First-principles data

Compound, Space group, Case, Method, Remark, V/N [Å³/atom], experiment
LaFeO2S, P4/mmm, -, GGA-PBE, -, 14.5, -
Au1 Cu1 Sn2, Pmma, uniaxially strained by +1.5% along [010], SevenNet-0 (machine-learned potential), -, 21.7, -
Al2 B1 In1 N4, Cm, 6 GPa, PET-MAD-S 1.6+D3(BJ) (machine-learned potential), -, 9.2, -
ordered In₀.₄Ga₀.₆P₀.₄As₀.₆, Cm, (010) in-plane biaxial strain of +0.5%, MACE-MPA-0 (machine-learned potential), -, 25.0, -
Ca1 Li2 Rb1 Se4, I4mm, -, PET-OMat-S (machine-learned potential), -, 24.0, -
Ir1 Mn1, Cmmm, -, r²SCAN, not the ground state, 14.4, Ir1 Mn1 (P4/mmm): volume = 13.53 Å³/atom (diffraction)
cinnabar cadmium(II) telluride, -, -, MACE-MPA-0 (machine-learned potential), -, 32.2, CdTe (F-43m): volume = 34.01 Å³/atom (diffraction)
LiAsF6, R-3, -0.8% biaxial strain in the (0001) plane, GGA-PBEsol, doubtful: two programs disagree under PBEsol, 12.1, -
ordered Ge₀.₅Si₀.₅C, P4̄m2, (001) in-plane biaxial strain of -1.5%, DFT-LDA, -, 10.6, -
As1 Ga4 N3, Cm, -, r²SCAN, -, 13.9, -
N5 Nb2 Ta2 Zr1, I4/mmm, -, PET-OMAD-S (machine-learned potential), -, 10.7, -
Ba1 O6 Pb1 Zr2, P4/mmm, -, GGA-PBE, -, 14.9, -
Ca1 Hg1 O1 S1, P6₃mc, -, r²SCAN, -, 19.9, -
ordered Al₀.₇₅Ga₀.₂₅N, P3m1, 1.5 GPa, GGA-PBE, -, 10.8, -
Ba1 Cd2 S3, Cmmm, -, PET-OMat-S (machine-learned potential), -, 29.0, -
ordered SrZr₀.₅Ti₀.₅O₃, Pmm2, 6 GPa, r²SCAN, -, 12.8, -
zinc monoxide, -, -, PBE+D3, -, 12.3, volume = 11.80 Å³/atom (diffraction)
Co1 Fe2 Pd1, P3m1, -, MACE-MPA-0 (machine-learned potential), -, 12.9, -
rock-salt LaTe, Fm-3m, -, GGA-PBE, -, 34.4, volume = 33.11 Å³/atom (diffraction)
Al1 Fe1 La2 O6, P4/mmm, 10 GPa, PET-OMat-S (machine-learned potential), -, 10.7, -
ordered Ta₀.₂₅Nb₀.₇₅Te₂, P3m1, -, PBE+D3(BJ), -, 24.9, -
C, R-3m, -0.8% biaxial strain in the (0001) plane, GFN1-xTB (tight binding), -, 8.6, unstrained C (Fd-3m): volume = 5.67 Å³/atom (diffraction)
Ge1 Hf1 O8 Ti2, Pmm2, -, PBE+D3(BJ), -, 11.3, -
V1 W1 Zr1, Imma, (001) in-plane biaxial strain of -1%, PET-MAD-S 1.6 (machine-learned potential), -, 17.4, -
Al2O2Se, I4/mmm, -, MACE-MPA-0 (machine-learned potential), -, 12.5, -
Cs2 F2 Ga1 H4 Li1, C2/m, uniaxially strained by -1% along [001], DFT-LDA, -, 14.5, -
ordered GaP₀.₂₅As₀.₇₅, I4̄2m, -, PET-OMAD-S (machine-learned potential), -, 22.0, -
PbTiTe3, R3m, -, rev-vdW-DF2, -, 30.2, -
Mo1 Nb1 Se8 W2, Pmm2, uniaxially strained by -2.4% along [001], PBE+D3(BJ), -, 19.7, -
Ag3 Bi2 Sb1 Se6, P3̄m1, -, r²SCAN, -, 24.5, -
As2 Pb1 S4, Pnma, uniaxially strained by -1.5% along [001], PET-MAD-S 1.6 (machine-learned potential), -, 23.8, unstrained As2 Pb1 S4 (Pnma): volume = 23.16 Å³/atom (diffraction)
Ta1 Ti1, Cmmm, uniaxially strained by -1.2% along [100], GGA-PBE, -, 17.6, -